{"formula": "tetragonal Cu1 La1 O1 Te1", "sg": "P4/nmm", "xc": "PBEsol", "calculated minimum direct band gap [eV]": 1.077, "observed": "band gap = 2.4 eV (powder, optical measurement)"}
{"formula": "tetragonal Bi₄Ti₃O₁₂", "xc": "r2SCAN+D3(BJ)", "enthalpy of formation [eV per atom]": -2.31}
{"formula": "cubic Ge2 O6 Pb1 Sr1", "sg": "Fm-3m", "case": "ε_[111] = +1.5%, uniaxial", "xc": "vdW-DF3-opt2", "strain-induced change in total energy [meV atom⁻¹]": 2.517, "tension-positive uniaxial stress [GPa]": 4.885}
{"formula": "orthorhombic Al5 As3 P1 Sb1", "sg": "Imm2", "case": "keeping the Ga₅PAs₃Sb lattice", "xc": "HSE12s+SOC", "remark": "doubtful", "conduction-band effective mass [m_e]": 0.35}
{"formula": "tetragonal Be1 Fe2 Si1", "sg": "P4/mmm", "xc": "WC", "net magnetic moment μ [μ_B/atom]": 0.26}
{"formula": "C2HgN2Se2", "sg": "C2/m", "xc": "HSE06+D3", "cell volume per atom [Å^3/atom]": 23.1}
{"formula": "orthorhombic Mn1 O4 S1", "sg": "Cmcm", "case": "[010]–[100] shear strain: +1.5%", "xc": "LDA+U", "net magnetic moment μ [μ_B/atom]": 0.83}
{"formula": "orthorhombic Co1 Ir1 Rh1 V1", "sg": "Pmmm", "case": "+0.8% (001) biaxial strain", "xc": "r²SCAN", "longest Co–X distance (X = first-shell neighbor) [Å]": 2.656, "out-of-plane strain normal to (001) [%]": -0.663}